titanium dioxide(B) [C2/m], +1.5% isotropic strain within the (001) plane | DFT-PBEsol | volume 12.1 Å³/atom; vs observed: unstrained TiO2 (P42/mnm): volume = 10.39 Å³/atom (300 K, diffraction)